First-principles data

CuSe2Cl in P21/c, two-dimensional (2D) nanosheet, 3 layers / r²SCAN-L / calculated bandgap 0.69 eV [experiment: bulk CuSe2Cl (P21/c): band gap 1.45 eV]
K2LiScCl6 in I4/m, (100) surface, 10.3 Å film / HISS / calculated Eg (direct) 5.686 eV
TaRhCu4 in F-43m, Pd atom occupying a Cu lattice site, 6.25% Pd / DFT-PBEsol / N(E) within ~0.4 eV of EF 0.462 states/eV per atom
HfVGaN in P-3m1 / DFT-r2SCAN / N(E) within ~0.4 eV of EF 0.490 states/eV per atom
Nb3S4 in P63/m, P substituting for S (6-fold site), 1 in 16 / DFT-r2SCAN / N(E) within ~0.4 eV of EF 0.387 states/eV per atom
VRu2Zn in Immm / DFT-HSE06 / atomic volume 13.1 Å³ per atom
Si2C (disilicon carbide) in I-4m2, (100) surface, 9.7 Å film / DFT-HSE06 (remark: doubtful: the k-mesh, or the interpolation on it, may be too coarse) / electron work function 4.59 eV
Ag2CuTiS4 in I-42m, V substituting for Ti, 1 in 4 / DFT-HSE06 / energy of substitution 0.59 eV
NpAs (neptunium monoarsenide) in Fm-3m, (001) surface, 11.4 Å film / DFT-r2SCAN / N(E) within ~0.2 eV of EF 1.241 states/eV per atom / spin polarisation of the electronic states near the Fermi level 91.64 % / largest local magnetic moment (spin contribution) 3.681 μB
Hf13Re2Te10 in C2/m, middle pair / DFT-HSE06 / N(E) within ~0.4 eV of EF 0.347 states/eV per atom
CsPbInBrCl5 in P1 / DFT-PBEsol / CBM effective mass 1.10 m_0
(100)-oriented YCoSn surface in Pnma, 3.6 Å film / DFT-r2SCAN / E_vac − E_CBM 3.37 eV
(100)-oriented Ta4MoC4 surface in I4/m, 3.5 Å film / DFT-HSE06 / N(E) within ~0.2 eV of EF 0.552 states/eV per atom
Pd4Au5 in Immm / DFT-PBEsol / θD from the mean sound velocity 225.8 K
GeTe (germanium monotelluride) in P21 / HSE06+D3(BJ) / atomic volume 28.6 Å³ per atom [experiment: GeTe (Fm-3m): volume 26.81 Å³/atom (diffraction)]
(100)-oriented BaPtSi3 surface in I4mm, 11.0 Å film / DFT-HSE06 (remark: doubtful: it includes the strain energy of another functional's geometry) / specific surface energy 0.88 J m-2
Ti3Si2Ge4 in C2 / r²SCAN-L (remark: doubtful: it includes the strain energy of another functional's geometry) / ΔHf -0.33 eV/atom
(010)-oriented BaCu2Si surface in Pmmn, 13.1 Å film / vdW-DF-cx / N(E) within ~0.2 eV of EF 0.361 states/eV per atom
KAg2PSe4 in I-42m / HISS / calculated Eg (direct) 2.382 eV / mh* (harmonic average over directions) 0.519 m_0
Al3P2Sb in Imm2, neutral Al vacancy (next to 2 P and 2 Sb), 54-atom cell / DFT-r2SCAN / mean radial displacement of the defect's first coordination shell (positive outward) -0.179 angstrom / largest host-atom relaxation distance 0.473 angstrom
(10-11)-oriented W7Cr6 surface in R-3m, 12.4 Å film / DFT-HSE06 / calculated bandgap 0.00 eV
MgAlScCd in I4/mmm / DFT-r2SCAN (remark: doubtful: the cell and its end members may not have kept one structure) / mixing enthalpy with respect to I4/mmm Mg2ScCd and I4/mmm Al2ScCd 33.08 meV atom⁻¹
(10-11)-oriented Mg2Hf2Pt3 surface in R-3m, 11.7 Å film / DFT-PBEsol / electron work function 3.36 eV
In2Ga3PAs4 in Imm2 / DFT-r2SCAN / mh* (harmonic average over directions) 0.103 m_0